1. orthorhombic AlYO3, +1% biaxial strain in the (100) plane: PBEsol electron effective mass m* 1.54 m_e
2. Li4NCl [R-3m, no. 166], +3% biaxial strain in the (10-10) plane: PBEsol V/N 13 A^3/atom
3. Au5Ba [P6/mmm, no. 191]: r2SCAN+rVV10 (remark: doubtful: it includes the strain energy of another functional's geometry) formation energy from the elements -0.3 eV atom⁻¹
4. ordered Na0.5Li0.5CaI3 [R3, no. 146]: PET-OMat-S (machine-learned potential) incompressibility 16 GPa
5. SnWS4 [R3m]: r2SCAN+rVV10 G_VRH 28.49 GPa, Hill Young's modulus EH 71.13 GPa, polycrystalline Poisson's ratio ν (Hill average) 0.248
6. V2PdAsTe [P21/m, no. 11]: PBEsol V/N 18 A^3/atom
7. NiIr3La2P4 [P-4m2, no. 115], +3.6% shear strain between [110] and [001]: PBEsol calculated bandgap energy 0.0 eV
8. Ga7N2P2As3 [Cm]: r2SCAN directionally averaged hole effective mass (harmonic mean) 0.161 m_e
9. BiCd4Ag4 [I4/mmm, no. 139]: HSE06 formation energy from the elements 0.0 eV atom⁻¹
10. CuFeS2 [I-4], +3% uniaxial strain along [001]: PBEsol mean density of states in a window of roughly ±0.2 eV centred on EF 0.338 states/eV per atom, maximum local spin moment 2.776 μ_B, strain-induced change in total energy 1.970 meV per atom, uniaxial stress (tension positive) 1.272 GPa; vs measured: unstrained CuFeS2 (chalcopyrite, tetragonal, I-42d): ordered moment 3.85 μB (for Fe, powder neutron diffraction)
11. CuNi5 [P-6m2, no. 187], +0.75% biaxial strain in the (0001) plane: PBEsol strain-induced change in total energy 1.603 meV per atom, ⟨σ∥⟩ (tension positive) 2.954 GPa
12. MgBePbGeAs4 [C2]: PET-MAD-S 1.6+D3(BJ) (machine-learned potential) G_VRH 30.69 GPa, Hill Young's modulus EH 78.49 GPa, polycrystalline Poisson's ratio ν (Hill average) 0.279, aggregate compressional wave velocity VP 4.322 km/s, polycrystalline transverse sound velocity 2.394 km/s, Debye temperature from elastic constants 276.2 K
13. Ti2HfN3 [C2/m, no. 12], +1% biaxial strain in the (010) plane: r2SCAN V/N 10 A^3/atom
14. Ni4Pt4CoFe3 [Pmm2, no. 25]: PET-OMat-S (machine-learned potential) V/N 13 A^3/atom
15. NiPdPtFe5 [Amm2, no. 38], +1% biaxial strain in the (001) plane: MACE-MPA-0 (machine-learned potential) V/N 13 A^3/atom
16. Bi3Pd8Sr4Sb [Fmm2, no. 42]: PBEsol V/N 24 A^3/atom
17. C28H22O2S4 [P21/c, no. 14], at 1.5 GPa: rVV10 directionally averaged hole effective mass (harmonic mean) 1.335 m_e
18. SnHgAg2S2Se2 [P1, no. 1], P1 order with 50% unlike pairs: MACE-MPA-0 (machine-learned potential) V/N 27 A^3/atom
19. Cd4Se2STe [P1], P1 order with 80% unlike pairs: Stillinger-Weber (force field) incompressibility 52 GPa
20. VSi [P213]: LDA mean density of states in a window of roughly ±0.2 eV centred on EF 0.498 states/eV per atom
21. ordered Sn0.5Ge0.5S0.5Se1.5 [P21/m, no. 11]: r2SCAN+D3(BJ) formation energy from the elements -0.3 eV atom⁻¹
22. NiAs-type PdTe: PET-OMAD-S (machine-learned potential) incompressibility 109 GPa
23. RaLi2GeSe4 [I-42m, no. 121], -2.4% uniaxial strain along [100], other dimensions held: HSE06 calculated bandgap energy 2.4 eV
24. RhIrMnV [Pmmm, no. 47]: PBEsol (remark: doubtful) frequency of the lowest Γ-point optical mode (negative values denote imaginary frequencies) 128.4 cm⁻¹